At the r²SCAN level, As12Co4Li [Im-3] shows an E_form of -0.29 eV/atom.

According to r²SCAN, FePd5 [Cmmm] has an E_form of -0.14 eV/atom.

At the HSE06+D3 level, AlInS2Se [Cmc2_1] shows an E_form of -0.91 eV/atom.

According to r2SCAN+U, GeO9V3 [Cc] has an E_form of -2.19 eV/atom.

As measured, V2O3 (R-3c) has a formation enthalpy of -290 kcal/mol, or -2.52 eV/atom (298 K). According to r2SCAN+U, vanadium sesquioxide (V2O3) [Ibca] has an E_form of -2.52 eV/atom.

In experiments on V2AlC (P63/mmc), the formation enthalpy is -188 kJ/mol (give or take 0.037, at 298 K, from a reaction's equilibrium temperature). According to r²SCAN, 211 MAX phase vanadium aluminum carbide has an E_form of -0.57 eV/atom.

At the r²SCAN level, Ca2HfO4 [Pbam] shows an E_form of -3.53 eV/atom.

According to r²SCAN, hexagonal GaMnNi has an E_form of -0.36 eV/atom.

At the r2SCAN+U level, CrRb2Se3 [Cmcm] shows an E_form of -0.94 eV/atom.

According to r²SCAN, CsTa(PO4)2 [C2/m] has an E_form of -2.69 eV/atom.

According to r2SCAN+rVV10, Co2HgS4 [Fd-3m] has an E_form of -0.44 eV/atom.

According to r2SCAN+U, BiMnVO5 [P21/c] has an E_form of -2.07 eV/atom.

According to r2SCAN+rVV10, SSeZr [P3m1] has an E_form of -1.69 eV/atom.

According to r²SCAN, Ca3Hf2O7 [Ccce] has an E_form of -3.50 eV/atom.

At the vdW-DF-cx level, BrNdRu [P-3m1] shows an E_form of -0.91 eV/atom.

In the lab, CrSi (P213) shows a formation enthalpy of -15 kcal/mol (298 K). According to GGA-PBEsol, CrSi [P213] has an E_form of -0.37 eV/atom.

According to r²SCAN, C15 CaNi2 [Fd-3m] has an E_form of -0.12 eV/atom.

According to r²SCAN, Bi3LaNi4O12 [P1] has an E_form of -1.48 eV/atom.

As measured, InP (F-43m) has a formation enthalpy of -88.7 kJ/mol (298 K). According to r²SCAN, rock-salt indium phosphide has an E_form of -0.10 eV/atom.

At the optB86b-vdW level, HfHg [P4/nmm] shows an E_form of -0.09 eV/atom.

According to r2SCAN+U, As2CoO4 [P4_2/mbc] has an E_form of -1.36 eV/atom.

According to r²SCAN, W7Zr [Im-3m] has an E_form of 0.05 eV/atom.

At the r²SCAN level, GeMgRh2 [Fm-3m] shows an E_form of -0.64 eV/atom.

According to r2SCAN+rVV10, Rb2WS4 [Pnma] has an E_form of -1.17 eV/atom.